DFT results

Formula; observed; Theory; Average volume per atom [Å^3/atom]
tetragonal WSi₂; volume 13.48 Å³/atom (diffraction); WC; 13.5